## L21 Rh2CuSn
PET-OMAD-S (machine-learned potential) results
volume: 14.3 Å³ per atom
experiment: volume = 14.51 Å³/atom (diffraction)